According to TASK, Ba3CdSn4O12 [Pmm2] has a theoretical Eg of 2.4 eV.

According to PBE+D3(BJ), Bi2Te3 [R-3m] (+1% isotropic strain within the (0001) plane) has a strain component in the direction normal to (0001) of -1.087 %.

At the PET-OMAD-S (machine-learned potential) level, Ge3C [P3m1] shows a volume per atom of 17 Å³/atom.

At the r2SCAN level, CsCl-type AlRh (pressurized to 6 GPa) shows a theoretical Eg of 0.0 eV.

According to PBEsol, Ta3LaO9 [C2/m] (uniaxial strain ∥ [001]: +0.8%) has a volume per atom of 14 Å³/atom. As measured, unstrained Ta3LaO9 (Pnma) has a volume of 12.11 Å³/atom (diffraction).

At the PBE level, SrAu2 [P6/mmm] (-1.5% biaxial strain in the (0001) plane) shows a strain component in the direction normal to (0001) of 2.155 %.

At the PBE+D4 level, GaInN2 [P-4m2] (+1% isotropic strain within the (001) plane) shows a volume per atom of 14 Å³/atom.

According to MACE-MPA-0 (machine-learned potential), HfZr2VN4 [P4mm] has an elastic stiffness constant C44 of 91.41 GPa.